1. ordered Cd0.5Zn0.5S0.75Se0.25 (space group Cmm2, orthorhombic): r2SCAN calculated band gap 1.68 eV
2. rhombohedral aluminium carbide (space group R-3m, rhombohedral), +1.5% equibiaxial strain in (11-20): SCAN+rVV10 energy relative to the unstrained cell 5.948 meV/atom, mean in-plane stress, positive in tension 5.541 GPa
3. MgYIr4 (space group F-43m): PBEsol Poisson's ratio (Hill average) 0.352, longitudinal speed of sound in a polycrystal 4.630 km/s, transverse speed of sound in a polycrystal 2.211 km/s, elastic Debye temperature 288.6 K
4. CuMoNi (space group I4mm, tetragonal): HSE06 bulk modulus 207 GPa
5. TiV (space group Pm-3m, cubic): HSE06 (remark: not the ground state; doubtful: it includes the strain energy of another functional's geometry) formation energy 0.24 eV/atom
6. ordered In0.75Ga0.25P0.5As0.5 (space group Amm2, orthorhombic), [100]–[010] shear strain: +2.25%: PET-MAD-S 1.6 (machine-learned potential) (remark: without LO-TO splitting) highest zone-center phonon frequency 320 cm-1
7. AgBCd2O4 (space group I-42m, tetragonal): r2SCAN density 6.793 g/cm³, mean distance to the nearest neighbour 1.779 Å, lattice constant a 4.971 Å, lattice constant c 8.062 Å, mean distance from the Cd site to its 4 nearest neighbours 2.182 Å
8. PtS6WZr (space group P3m1, trigonal): rVV10 elastic constant C33 45.69 GPa, elastic constant C44 16.40 GPa, Poisson's ratio (Hill average) 0.234
9. AlInO6W (space group P-31c, trigonal), +2% equibiaxial strain in (0001): SCAN+rVV10 energy relative to the unstrained cell 9.900 meV/atom, mean in-plane stress, positive in tension 7.393 GPa
10. LaAg2In (space group Fm-3m): HSE06 density of states within about 0.4 eV of the Fermi level 0.359 states/eV per atom
11. AgGaMg2Se4 (space group I-42m, tetragonal), [100]–[001] shear strain: +1.12%: r2SCAN lowest optical phonon at the zone centre (negative if imaginary) 46.95 cm⁻¹, mean electronic relative permittivity 5.527, long-wavelength refractive index (mean over directions) 2.351
12. indium(III) sulfide (space group C2/m, monoclinic): LDA volume 25.8 Å³/atom; vs lab value: In2S3 (R-3c): volume = 21.83 Å³/atom (diffraction)